Simulation summary

crystal & space group & case & functional & remark & volume [Å^3/atom] & expt. \\
\hline
wurtzite InAs & P6$_{3}$mc & - & r²SCAN & - & 28.4 & InAs (F-43m): volume 27.79 Å³/atom (diffraction) \\
CdMgSe$_{2}$ & R3m & -0.5% (10$\bar{1}$0) biaxial strain & r²SCAN & - & 27.4 & - \\
MoWS$_{2}$Se$_{2}$ & P$\bar{6}$m2 & +1% (0001) biaxial strain & PBE+D3(BJ) & - & 18.8 & - \\
InGaN2 & P-4m2 & - & PET-OMat-S (machine-learned potential) & - & 13.8 & - \\
B$_{4}$SbAs$_{2}$P & P$\bar{4}$2m & - & PBE & - & 14.4 & - \\
beta-PbO$_{2}$ & P4$_{2}$/mnm & - & PBEsol & - & 14.1 & volume 13.88 Å³/atom (diffraction) \\
MgLi$_{6}$I$_{8}$ & Fm$\bar{3}$m & - & PBEsol & - & 27.4 & - \\
YLa$_{3}$O$_{6}$ & P3m1 & -0.5% (0001) biaxial strain & PET-MAD-S 1.6 (machine-learned potential) & - & 15.5 & - \\
GaMn$_{3}$ & Pm$\bar{3}$n & - & revPBE & doubtful & 11.9 & - \\
beta-Nb2N & P-31m & - & PBEsol & - & 13.2 & - \\
ZrNbBa$_{2}$O$_{6}$ & P4/mmm & -4.5% (100) biaxial strain & PBEsol & - & 13.3 & - \\
Nb$_{2}$Ti$_{2}$HfN$_{5}$ & R3m & -1% uniaxial deformation along [11$\bar{2}$0] & SevenNet-0 (machine-learned potential) & - & 10.6 & - \\
SnO$_{2}$ & P3$_{1}$21 & - & PBE & - & 17.5 & SnO2 (P42/mnm): volume 11.91 Å³/atom (diffraction) \\
ZrSe & P6$_{3}$/mmc & - & revPBE & - & 20.3 & - \\
312 MAX phase Ti$_{3}$C$_{2}$Ge & - & +0.75% (0001) biaxial strain & PBEsol & - & 12.1 & - \\
Al$_{2}$ScN$_{3}$ & Cm & - & PET-OMat-S (machine-learned potential) & - & 11.7 & - \\
GeSi$_{3}$ & R3m & - & Tersoff (force field) & - & 20.6 & - \\
AlBNP & P$\bar{6}$m2 & -1.5% uniaxial deformation along [11$\bar{2}$0] & PBE+D3(BJ) & - & 13.9 & - \\
Ir2GeSi & P21 & +1.5% biaxial strain in the (001) plane & PBE & - & 14.4 & - \\
Tl$_{4}$Pt & Im$\bar{3}$m & at p = 2 GPa & r²SCAN & - & 27.9 & - \\
Cd$_{2}$SeTe & R$\bar{3}$m & - & PBEsol & - & 24.7 & - \\
Hf2Ti3N5 & R-3m & +2% biaxial strain in the (0001) plane & PBE & - & 10.8 & - \\
GaFeMnAs & P2$_{1}$ & +1.5% (010) biaxial strain & LDA & - & 12.5 & - \\
ZnMgO$_{2}$ & Pmmn & - & PET-OMat-S (machine-learned potential) & - & 9.9 & - \\